According to SevenNet-0 (machine-learned potential), ordered CdS$_{0.5}$Se$_{0.5}$ in R-3m, no. 166 has an isotropic shear modulus μ (Hill approximation) of 23.21 GPa, a VRH Young's modulus of 62.32 GPa, a stiffness matrix element C11 of 97.87 GPa, a stiffness matrix element C12 of 51.46 GPa, a stiffness matrix element C13 of 48.50 GPa and a stiffness matrix element C33 of 101.8 GPa.

At the PBE+U level, NaBe$_{3}$FeF$_{9}$ in P-6c2, no. 188 shows a cell volume per atom of 12.6 Å³/atom.

At the GFN1-xTB (tight binding) level, PbSi$_{4}$C$_{5}$ in I-4, no. 82 (remark: without LO-TO splitting) shows a highest phonon wavenumber at q = 0 (without LO–TO splitting) of 743 cm⁻¹.

According to DFT-LDA, InGa2Sb3 in Imm2 (remark: doubtful) has an isotropic shear modulus μ (Hill approximation) of 26.76 GPa, a VRH Young's modulus of 68.57 GPa, a Poisson's ratio (Hill) of 0.281, an empirical-model Hv of 4.041 GPa, a polycrystalline longitudinal sound velocity of 3.900 km s⁻¹ and an isotropic aggregate V$_{S}$ of 2.152 km s⁻¹.

At the r²SCAN level, rock-salt GaP in Fm-3m, no. 225 shows an E$_{form}$ of -0.02 eV per atom. As measured, GaP (F-43m) has a formation enthalpy of -103.8 kJ/mol (from red phosphorus).

At the PBE+D3(BJ) level, Mg$_{3}$Ag$_{2}$Se$_{4}$ in P-43m, no. 215 shows an E$_{form}$ of -0.75 eV per atom.

At the GGA-PBE level, Tl$_{2}$Na$_{2}$PBr in P4mm, no. 99 (in the unit cell of Cs$_{2}$Na$_{2}$PBr) shows an average distance from each atom to its closest neighbor of 2.925 Å and an average distance from the Tl site to its first coordination shell of 4.121 Å.

According to r2SCAN+D3(BJ), a two-dimensional (2D) nanosheet of BiInTe$_{3}$ (remark: doubtful) has an electron affinity of 4.62 eV.

According to GGA-PBEsol, AuCu3-type LaSn$_{3}$ (remark: without LO-TO splitting) has a highest phonon wavenumber at q = 0 (without LO–TO splitting) of 147 cm⁻¹.

According to GGA-PBEsol, a two-dimensional (2D) nanosheet of WS$_{2}$ (remark: without LO-TO splitting) has a highest phonon wavenumber at q = 0 (without LO–TO splitting) of 441 cm⁻¹.

At the GGA-PBEsol level, NbMo$_{2}$CN$_{2}$ in P-6m2, no. 187 shows a cell volume per atom of 10.2 Å³/atom.

At the GGA-PBE level, ordered Ga$_{0.25}$Sc$_{0.75}$N in Pmm2, no. 25 shows a volumetric mass density of 4.141 g/cm3, an average distance from each atom to its closest neighbor of 2.081 Å, an a of 3.627 Å, a lattice parameter b of 4.521 Å, a c-axis lattice parameter of 6.373 Å and an average distance from the Sc site to its first coordination shell of 2.149 Å.

At the GGA-PBEsol level, zinc-blende MgO (in the unit cell of ZnO) (remark: without LO-TO splitting) shows a highest phonon wavenumber at q = 0 (without LO–TO splitting) of 507 cm⁻¹. Experimentally, unstrained MgO (rocksalt, Fm-3m) has a highest zone-centre phonon of 396 cm⁻¹ (single crystal, 300 K, infrared spectroscopic ellipsometry).

According to PET-OMat-S (machine-learned potential), CrNb$_{2}$CN$_{2}$ in Immm, no. 71 ((001) in-plane biaxial strain of +3.6%) has a cell volume per atom of 11.0 Å³/atom.

At the GGA-PBEsol level, CsKPb2Br6 in P4/mmm shows an E$_{form}$ of -1.34 eV per atom.

At the rev-vdW-DF2 level, GaAlBP3 in Cm shows a cell volume per atom of 16.9 Å³/atom.

At the revTPSS level, GaAs in P6$_{3}$/mmc, no. 194 shows a cell volume per atom of 18.8 Å³/atom. Experimentally, GaAs (F-43m) has a volume of 22.59 Å³/atom (diffraction).

At the GGA-PBE level, wurtzite AlSb ((11-20) in-plane biaxial strain of -0.5%) (remark: doubtful) shows an orientationally averaged electronic relative permittivity ε$_{r}$,∞ of 11.73 and a n$_{∞}$ (orientational average) of 3.425. As measured, unstrained AlSb (F-43m) has an electronic permittivity of 10.24 and a refractive index of 3.2 (optical region).

At the PBE+D3(BJ) level, ordered Ta$_{0.5}$Nb$_{0.5}$MoS$_{4}$ in Imm2, no. 44 ((010) in-plane biaxial strain of +1%) shows a longest Ta–X distance (X = first-shell neighbor) of 2.457 Å and an ε$_{⊥}$ (normal to the (010) plane) of -0.257 %.

At the WC level, CaHg$_{2}$Sb$_{2}$ in I4/mmm, no. 139 (P = 8 GPa) shows an average DOS within approximately ±0.2 eV of the Fermi level of 0.437 states/eV per atom.

At the GGA-PBEsol level, CoPtNi$_{3}$Al$_{3}$ in Pm, no. 6 shows an average DOS within approximately ±0.2 eV of the Fermi level of 0.590 states/eV per atom.

According to GGA-PBE, Hg$_{3}$SeTe$_{2}$ in Imm2, no. 44 has an E$_{form}$ of -0.17 eV per atom.

According to GGA-PBEsol, Sn$_{5}$ZnO$_{6}$ in Cm, no. 8 has a direction-averaged hole mass m$_{h}$ (harmonic mean) of 0.946 m_e.

At the PBE+D3(BJ) level, WMoS4 in P-6m2 (+2% uniaxial strain along [11-20], other dimensions held) (remark: doubtful) shows a conduction-band effective mass of 0.67 m_e.